Simulation summary

r2SCAN run on lanthanum bismuthide (Fm-3m) finished: DOS within ~0.4 eV of E_F = 0.126 states/eV per atom
r2SCAN run on CsGeTaS5 (P-1) finished: unit cell dimension a = 7.085 Å, length of lattice vector b = 7.475 Å, length of lattice vector c = 9.420 Å, density = 4.128 g/cm^3, average distance from each atom to its closest neighbor = 2.417 Å, smallest first-neighbour distance of tantalum = 2.311 Å [experiment: a = 7.012, b = 7.202, c = 9.267 Å (cell quoted from ICSD entry 417875, on the paper's own axes), density 4.363 g/cm³ (triclinic, calculated from X-ray cell)]